Calculated properties

Ba2PdO3 in Immm was studied in r2SCAN, where its volume equals 17.5 Å³ per atom. Experimentally, it has a volume of 17.39 Å³/atom (diffraction).